Computed values

Q: What does HSE give for Ca4SeSF4 in Cmmm?
A: The density is 3.361 g/cm³, the mean distance to the nearest neighbour is 2.477 Å, the lattice constant a is 5.308 Å, the lattice constant b is 12.18 Å, the lattice constant c is 5.309 Å and the mean distance from Se to its 20 nearest neighbours is 3.442 Å.

Task: estimate the GGA-PBEsol result for Sc2TiMgN in P4/mmm.
Answer: density of states within about 0.4 eV of the Fermi level 0.799 states/eV per atom and highest zone-centre vibration of the computed cell 505.0 cm⁻¹

Q: What does r2SCAN+D3(BJ) give for MoVSSe3 in P3m1 (same cell size and shape as TaMoSSe3)?
A: The magnetic moment is 0.2 μB per atom.

Task: estimate the HSE result for MgTiO3 in Cmcm.
Answer: lowest optical phonon at the zone centre (negative if imaginary) -96.71 cm⁻¹

Task: estimate the r²SCAN result for the silver gallium sulfide AgGaS2 in Cc.
Answer: volume 21 Å³ per atom
Measurements on AgGaS2 (I-42d) find a volume of 21.30 Å³/atom (diffraction).

Q: What does LDA give for MgYScHfO6 in R3 (-1.2% biaxial strain in the (0001) plane)?
A: The energy relative to the unstrained cell is 3.842 meV/atom and the mean in-plane stress, positive in tension is -4.410 GPa.

Task: estimate the GGA-PBEsol result for fluorite CaF2.
Answer: bulk modulus 87 GPa
In experiments on CaF2 (Fm-3m), the bulk modulus is 86 GPa (from measured single-crystal elastic constants).

Q: What does LDA give for the scandium niobium oxide ScNbO4 in C2/m (remark: doubtful: it includes the strain energy of another functional's geometry)?
A: The formation energy is -3.5 eV per atom.

Q: What does SevenNet-l3i5 (machine-learned potential) give for ordered Sn0.125Ge0.25Si0.625 in R3m?
A: The volume is 23 Å³ per atom.

Task: estimate the SCAN result for the rubidium vanadium manganese fluoride Rb2VMnF6 in Fm-3m.
Answer: formation energy -3.1 eV per atom

Q: What does HSE give for the tungsten aluminum oxide WAlO4 in C2/m?
A: The calculated smallest direct gap is 2.403 eV.

Q: What does GGA-PBEsol give for the lithium strontium copper fluoride LiSrCuF6 in P312 (+1.5% strain applied along the [1-100] axis)?
A: The magnetic moment is 0.2 μB per atom.

Task: estimate the HSEsol+SOC result for TiO3 in Cmcm.
Answer: calculated band gap 3.8 eV

Q: What does GGA-PBEsol give for ordered In0.8Ga0.2Sb in Imm2?
A: The formation energy is -0.1 eV per atom.

Q: What does MACE-MPA-0 (machine-learned potential) give for the tantalum hafnium carbide TaHf3C4 in Pm-3m?
A: The longitudinal speed of sound in a polycrystal is 6.821 km/s, the transverse speed of sound in a polycrystal is 4.136 km/s and the elastic Debye temperature is 591.8 K.

Task: estimate the PET-OMat-S+D3(BJ) (machine-learned potential) result for SrRuHgH6 in R3m.
Answer: formation energy -0.2 eV per atom